DFT results

Ti$_{29}$N$_{31}$ [P4/mmm, No. 123] / DFT (r2SCAN) / heat of formation: -1.9 eV atom⁻¹
Cu$_{3}$(BO$_{3}$)$_{2}$ [P$\bar{1}$, No. 2] / r²SCAN+U+rVV10 / heat of formation: -1.6 eV atom⁻¹
Hf$_{4}$TaGe$_{3}$ [I4/mcm, No. 140] / DFT (r2SCAN) / mean formation energy of a set of vacancies: 2.12 eV
Zr3O3N2 [C2/c], (001) surface / DFT (r2SCAN) / surface energy σ: 1.4 J m-2
Ba$_{2}$BiTaO$_{6}$ [R$\bar{3}$, No. 148] / r²SCAN+rVV10 / mean atomic volume: 16 Å³/atom
AgSbO$_{3}$ [R$\bar{3}$c, No. 167] / DFT (r2SCAN) / theoretical VBM–CBM gap: 0.2 eV [observed: AgSbO3 (ilmenite, R-3): band gap = 2.5 eV (ceramic, 300 K, spectroscopic ellipsometry)]
Mg4As2O [Pnma], (001) surface / r²SCAN+rVV10 / surface energy σ: 1.0 J m-2
ScGaSiO$_{5}$ [Pnma, No. 62] / DFT (r2SCAN) / mean atomic volume: 12 Å³/atom
MgHfZr$_{2}$N$_{4}$ [P4/mmm, No. 123] / DFT (r2SCAN) / total magnetic moment per atom: 0.0 Bohr magnetons per atom
Ti$_{16}$C$_{5}$N$_{3}$ [Cm, No. 8], (201) surface / RPBE / hydrogen adsorption energy calculated with the RPBE functional: -1.16 eV
rock-salt SnAs / r²SCAN+rVV10 / heat of formation: -0.1 eV atom⁻¹
ordered NaGa$_{0.5}$Al$_{0.5}$O$_{2}$ [I$\bar{4}$, No. 82] / DFT (r2SCAN) / total magnetic moment per atom: 0.0 Bohr magnetons per atom